crystal & symmetry & case & theory & remark & result & experimental value \\
\hline
Ge4C & R3m & +2% biaxial strain in the (0001) plane & DFT (r2SCAN) & - & lattice constant a 3.795 Å; lattice constant c 45.77 Å; density 5.279 g/cm³; mean distance to the nearest neighbour 2.201 Å; shortest distance from Ge to its first shell of neighbours 1.986 Å; longest distance from Ge to its first shell of neighbours 2.453 Å & - \\
rhombohedral beta-CuCNS & - & - & DFT (r2SCAN) & - & lattice constant a 3.788 Å; lattice constant c 16.38 Å; density 2.977 g/cm³; mean distance to the nearest neighbour 1.469 Å; shortest distance from S to its first shell of neighbours 1.661 Å; longest distance from S to its first shell of neighbours 1.661 Å & a = 3.856, c = 16.453 Å (β, 3R, single crystal, X-ray diffraction); CuCNS (phase not stated): density = 2.85 g/cm³ (described as amorphous powder) \\
La3NbO7 & Cmcm & - & DFT (r2SCAN) & - & lattice constant a 11.20 Å; lattice constant b 7.561 Å; lattice constant c 7.784 Å; density 6.267 g/cm³; mean distance to the nearest neighbour 2.160 Å & a = 11.176, b = 7.639, c = 7.761 Å (polycrystal, X-ray diffraction, on the paper's own axes) \\
Ba2ScBiO6 & R-3 & +2% biaxial strain in the (0001) plane & DFT-PBEsol & - & lattice constant a 6.023 Å; lattice constant c 14.24 Å; density 6.958 g/cm³; mean distance to the nearest neighbour 2.254 Å; shortest distance from Bi to its first shell of neighbours 2.117 Å; longest distance from Bi to its first shell of neighbours 2.117 Å & - \\
tungsten indium gallium oxide W$_{2}$InGaO$_{8}$ & Imm2, no. 44 & at 4.5 GPa & DFT (r2SCAN) & - & lattice constant a 6.542 Å; lattice constant b 6.548 Å; lattice constant c 6.222 Å; density 8.477 g/cm³; mean distance to the nearest neighbour 1.951 Å; shortest distance from O to its first shell of neighbours 1.904 Å & - \\
PtSn$_{2}$S$_{4}$Se$_{2}$ & C2/m, no. 12 & - & r2SCAN+D3(BJ) & - & lattice constant a 13.06 Å; lattice constant b 3.684 Å; lattice constant c 8.848 Å; density 5.813 g/cm³; mean distance to the nearest neighbour 2.483 Å; β of the conventional cell 105.4 ° & - \\
ordered Ga$_{0.5}$Al$_{0.5}$P & R3m, no. 160 & - & DFT (r2SCAN) & - & lattice constant a 3.862 Å; lattice constant c 18.92 Å; density 3.234 g/cm³; mean distance to the nearest neighbour 2.365 Å; shortest distance from Al to its first shell of neighbours 2.363 Å; longest distance from Al to its first shell of neighbours 2.367 Å & - \\
Hf$_{3}$CN$_{2}$ & I4/mmm, no. 139 & - & DFT (r2SCAN) & - & lattice constant a 3.220 Å; lattice constant c 13.77 Å; density 13.39 g/cm³; mean distance to the nearest neighbour 2.261 Å & - \\
AlGa$_{2}$P$_{2}$As & Cm, no. 8 & - & DFT (r2SCAN) & - & lattice constant a 20.31 Å; lattice constant b 3.913 Å; lattice constant c 6.772 Å; density 3.970 g/cm³; mean distance to the nearest neighbour 2.378 Å; β of the conventional cell 109.5 ° & - \\
Si4GeSn3 & P2 & - & DFT (r2SCAN) & - & lattice constant a 5.867 Å; lattice constant b 5.922 Å; lattice constant c 5.878 Å; density 4.400 g/cm³; mean distance to the nearest neighbour 2.488 Å; β of the conventional cell 90.36 ° & - \\
ordered Na$_{0.5}$Li$_{1.5}$S & P-4m2, no. 115 & - & DFT (r2SCAN) & - & lattice constant a 4.195 Å; lattice constant c 5.928 Å; density 1.718 g/cm³; mean distance to the nearest neighbour 2.548 Å & - \\
hafnium silicide Hf$_{3}$Si$_{2}$ & P4/mbm, no. 127 & +1% biaxial strain in the (001) plane & DFT (r2SCAN) & - & lattice constant a 7.069 Å; lattice constant c 3.621 Å; density 10.86 g/cm³; mean distance to the nearest neighbour 2.637 Å; shortest distance from Si to its first shell of neighbours 2.474 Å; longest distance from Si to its first shell of neighbours 2.800 Å & unstrained Hf3Si2 (U3Si2 type, P4/mbm): a = 7, c = 3.671 Å, density = 10.92 g/cm³ \\
Al$_{3}$BP$_{3}$As & Pmm2, no. 25 & - & DFT (r2SCAN) & - & lattice constant a 3.711 Å; lattice constant b 7.521 Å; lattice constant c 5.342 Å; density 2.892 g/cm³; mean distance to the nearest neighbour 2.211 Å & - \\
cesium rubidium zinc arsenide CsRbZn$_{2}$As$_{2}$ & P-3m1, no. 164 & - & DFT (r2SCAN) & - & lattice constant a 4.241 Å; lattice constant c 11.38 Å; density 4.672 g/cm³; mean distance to the nearest neighbour 2.884 Å & - \\
Rb2CrBr4 & I4/mmm & - & DFT (r2SCAN) & - & lattice constant a 5.332 Å; lattice constant c 16.72 Å; density 3.791 g/cm³; mean distance to the nearest neighbour 2.859 Å & - \\
Al$_{3}$Ga$_{2}$P$_{3}$As$_{2}$ & Imm2, no. 44 & at 1 GPa & DFT (r2SCAN) & - & lattice constant a 3.908 Å; lattice constant b 19.54 Å; lattice constant c 5.526 Å; density 3.645 g/cm³; mean distance to the nearest neighbour 2.374 Å; shortest distance from Al to its first shell of neighbours 2.365 Å & - \\
GeO$_{2}$ & Ima2, no. 46 & +2% uniaxial strain along [100] & DFT (r2SCAN) & doubtful: two programs disagree under PBEsol & lattice constant a 11.11 Å; lattice constant b 8.112 Å; mean distance to the nearest neighbour 1.738 Å; shortest distance from Ge to its first shell of neighbours 1.729 Å; longest distance from Ge to its first shell of neighbours 1.753 Å & - \\
Ti-Co compound TiCo$_{5}$ & Cmmm, no. 65 & - & DFT (r2SCAN) & doubtful & lattice constant a 3.486 Å; lattice constant b 10.99 Å; lattice constant c 3.572 Å; density 8.309 g/cm³; mean distance to the nearest neighbour 2.442 Å; mean distance from Ti to its 12 nearest neighbours 2.567 Å & - \\
Mg2Sn2P3As & C2 & +2.25% biaxial strain in the (001) plane & hybrid DFT (HSE06) & - & lattice constant a 13.30 Å; lattice constant b 6.059 Å; lattice constant c 5.855 Å; density 3.594 g/cm³; mean distance to the nearest neighbour 2.553 Å; shortest distance from As to its first shell of neighbours 2.605 Å & - \\
titanium selenide Ti$_{3}$Se$_{2}$ & I4/mmm, no. 139 & - & r2SCAN+D3(BJ) & - & lattice constant a 3.347 Å; lattice constant c 16.32 Å; density 5.478 g/cm³; mean distance to the nearest neighbour 2.588 Å; mean distance from Se to its 5 nearest neighbours 2.588 Å & - \\
Ti-Rh compound TiRh$_{5}$ & Cmmm, no. 65 & at 5 GPa & DFT (r2SCAN) & - & lattice constant a 3.781 Å; lattice constant b 11.42 Å; lattice constant c 3.790 Å; density 11.41 g/cm³; mean distance to the nearest neighbour 2.667 Å; shortest distance from Ti to its first shell of neighbours 2.662 Å & - \\
Y-Zn-Ga compound Y$_{4}$ZnGa$_{3}$ & P4/mmm, no. 123 & - & DFT (r2SCAN) & - & lattice constant a 5.042 Å; lattice constant c 7.115 Å; density 5.787 g/cm³; mean distance to the nearest neighbour 3.083 Å & - \\
hcp Al & P6$_{3}$/mmc, no. 194 & - & DFT-PBEsol & - & lattice constant a 2.841 Å; lattice constant c 4.667 Å; density 2.747 g/cm³; mean distance to the nearest neighbour 2.841 Å; mean distance from Al to its 12 nearest neighbours 2.847 Å & Al (phase not stated): density = 2.7 g/cm³ (293 K, cubic) \\
HfZrNiS4 & Cm & +2% biaxial strain in the (001) plane & DFT (r2SCAN) & - & lattice constant a 13.45 Å; lattice constant b 3.747 Å; lattice constant c 6.258 Å; density 5.500 g/cm³; mean distance to the nearest neighbour 2.367 Å; shortest distance from Hf to its first shell of neighbours 2.492 Å & - \\